Computed values

- Ga2Al3P5 [Cm]: DFT (LDA) theoretical smallest direct gap 1.933 eV
- YLu5O9 [P31m]: hybrid DFT (HSE06) theoretical smallest direct gap 5.579 eV
- ZnCu2I4 [I-42m]: DD-PBE0 theoretical smallest direct gap 3.347 eV [lab value: ZnCu2I4 (I-42m): band gap 3.1 eV (film, optical absorption)]
- Tl2KCsO2 [Cm]: DFT-PBEsol theoretical smallest direct gap 1.645 eV
- BiYO4 [C2/c]: r2SCAN+rVV10 theoretical smallest direct gap 1.341 eV
- ferroelectric orthorhombic hafnium dioxide, -1% biaxial strain in the (100) plane: hybrid DFT (HSE06) theoretical smallest direct gap 6.324 eV [lab value: unstrained HfO2 (monoclinic, P21/c): smallest direct gap 5.61 eV (powder, 300 K, diffuse reflectance)]
- Al2ScN3 [Imm2]: hybrid DFT (HSE06) theoretical smallest direct gap 3.770 eV
- TaNa3Se4 [I-42m]: TASK theoretical smallest direct gap 3.528 eV